Computed values

With DFT-r2SCAN, we obtain for K2PtS2 (space group Cmc21) a cell volume per atom of 24.9 Å3/atom. In experiments on K2PtS2 (Immm), the volume is 23.82 Å³/atom (diffraction). With PET-MAD-S 1.6 (machine-learned potential), we obtain for BeZn$_3$STe$_3$ (space group #160) an elastic modulus C$_{44}$ of 26.80 GPa, a Poisson's ratio (Voigt–Reuss–Hill average) of 0.267, a longitudinal wave speed c$_L$ in a polycrystal of 4.289 km s⁻¹, a v$_t$ (polycrystal) of 2.417 km s⁻¹ and a Debye temperature Θ$_D$ from the average sound velocity of 275.2 K. With DFT (LDA), we obtain for NaCl-type InTe ((111)-plane biaxial strain: +2.4%) a theoretical E$_g$ of 0.00 eV. In experiments on unstrained InTe (tetragonal TlSe-type, I4/mcm), the band gap is 0.4 eV (77 K, scanning tunnelling spectroscopy). Calculations on phi-AgIn2 (space group I4/mcm) with DFT-HSE06 yield an electronic DOS in a window of about ±0.2 eV centered on the Fermi energy of 0.326 states/eV per atom.